DFT results

At the r²SCAN level, Ca2N2Cl (C2/c) shows a mean density of states in a window of roughly ±0.2 eV centred on EF of 0.314 states/eV per atom.
According to WC, ZrMo2 (Fd-3m) (on the lattice of ZrCo2) has a mean density of states in a window of roughly ±0.2 eV centred on EF of 0.639 states/eV per atom.
According to N12, C16H24I4CuN2 (C2) (remark: doubtful: it includes the strain energy of another functional's geometry) has a heat of formation of -0.17 eV per atom.
According to r²SCAN, the calcium rhenium antimonide CaReSb2 (P4/nmm, No. 129) (on the lattice of CaMnSb2) has a mean density of states in a window of roughly ±0.2 eV centred on EF of 0.603 states/eV per atom.
According to r2SCAN+SOC, TiTa2W5 intermetallic (Pm, No. 6) has a mean density of states in a window of roughly ±0.2 eV centred on EF of 0.813 states/eV per atom.
At the HSE06+D3(BJ) level, the hafnium tin telluride Hf2SnTe6 (C2/m, No. 12) shows a heat of formation of -0.66 eV per atom.
At the HSE06 level, GaSr2SiP (P2_1/m, No. 11) shows a calculated lowest direct band-gap energy E_dir of 1.043 eV.
At the r²SCAN level, BaMg2Pd (Cmcm) shows a heat of formation of -0.44 eV per atom.
According to PBEsol, Ca3ScPt4 intermetallic (P4/mmm, No. 123) has a heat of formation of -0.91 eV per atom.
According to HSE06, 27H-silicon carbide (+1% biaxial strain in the (0001) plane) has a V/N of 10.5 A^3/atom. Measurements on unstrained SiC (R3m) find a volume of 10.33 Å³/atom (diffraction).
According to PBEsol, Cd4PbS3Te2 (Cm) has a directional harmonic mean hole mass ⟨1/mh*⟩⁻¹ of 1.296 m0.
According to PBEsol, the sodium mercury phosphide Na4HgP2 (R-3m, No. 166) (-1.5% uniaxial strain along [0001]) has an average lateral strain of 0.290 %.
According to optB88-vdW+U, C7H4NiO2S7 (C2/c, No. 15) (at 4 GPa) has a calculated lowest direct band-gap energy E_dir of 0.301 eV.
According to rVV10, Sc5Ga4 intermetallic (C2/m, No. 12) has a mean density of states in a window of roughly ±0.2 eV centred on EF of 0.760 states/eV per atom.
At the SOGGA level, CoCu6Al (P4/mmm) (remark: doubtful: it includes the strain energy of another functional's geometry) shows a heat of formation of -0.03 eV per atom.
At the r²SCAN level, Mo4Mn5CrNi2 intermetallic (C2/m, No. 12) shows a mean density of states in a window of roughly ±0.4 eV centred on EF of 0.943 states/eV per atom, a G_Hill of 136.5 GPa, a Young's modulus (Voigt–Reuss–Hill average) of 354.2 GPa, a Voigt-Reuss-Hill Poisson ratio ν_VRH of 0.298, an aggregate compressional wave velocity VP of 7.090 km s⁻¹ and a polycrystalline shear wave velocity of 3.806 km s⁻¹.
According to HSE06, NaLi2LuP2 (P-3m1) has an effective mass of electrons of 0.44 m0.
At the PBEsol level, the sodium magnesium yttrium iodide NaMgYI6 (P312, No. 149) shows a directional harmonic mean hole mass ⟨1/mh*⟩⁻¹ of 0.891 m0, a G_Hill of 6.87 GPa, a Young's modulus (Voigt–Reuss–Hill average) of 17.92 GPa, an elastic constant C11 of 30.07 GPa and an elastic constant C12 of 13.71 GPa.
According to DSH, LaFAt2 (R3m) has a calculated lowest direct band-gap energy E_dir of 3.745 eV.
According to PBEsol, the zinc nickel nitride ZnNiN (P4/mmm, No. 123) (on the lattice of MgNiN) has a nearest-neighbor distance averaged over all atoms of 1.912 angstrom and an avg. NN distance at the Zn site (4 neighbors) of 2.195 angstrom.
At the BEEF-vdW level, CuCoSnTe4 (Imma) shows a mean density of states in a window of roughly ±0.4 eV centred on EF of 0.532 states/eV per atom.
At the optB88-vdW level, PdNiSn2 intermetallic (P2_1/m, No. 11) (at 6 GPa) shows a V/N of 18.3 A^3/atom.
According to SevenNet-l3i5 (machine-learned potential), cesium hexafluorostannate (Fm-3m, No. 225) has a heat of formation of -2.80 eV per atom.
According to rev-vdW-DF2, arsenic monosulfide (P6_3mc, No. 186) has a heat of formation of 0.30 eV per atom. Experiment gives AsS (realgar (β)) a formation enthalpy of -30.9 kJ/mol, or -0.16 eV/atom (298 K).
According to HSE06, Pb3CdSeTe3 (Cm) has a minimum distance from Cd to its nearest neighbors of 2.759 angstrom and a distance from cadmium to the furthest atom in its first coordination sphere of 3.846 angstrom.
According to PBEsol, CaFeIrGe2 (F222) (F222 order) (remark: doubtful: it relaxed to a cell whose proportions differ from the given one's by over 8%) has a heat of formation of -0.52 eV per atom.
At the GLLB-SC level, MgZn3Hg2Te6 (C2) (-1.6% biaxial strain in the (001) plane) shows a calculated band-gap energy of 1.29 eV.
At the PBEsol level, the tantalum niobium carbide TaNbC2 (P-6m2, No. 187) (at 5 GPa) shows a V/N of 10.8 A^3/atom.
According to PBEsol, scheelite-type calcium selenate has a heat of formation of -1.74 eV per atom. In experiments on CaSeO4 (phase not stated), the formation enthalpy is -1112.1 kJ/mol (powder, 298 K, solution calorimetry).
At the MS1 level, the thallium ytterbium fluoride TlYbF3 (Pm-3m, No. 221) shows a V/N of 16.9 A^3/atom.
According to HSE06, LaMnSb2 (P4/nmm) (remark: doubtful: it includes the strain energy of another functional's geometry) has a heat of formation of -0.81 eV per atom.
At the HSE06 level, BaVAs2O8 (C2/m) shows a calculated band-gap energy of 2.79 eV.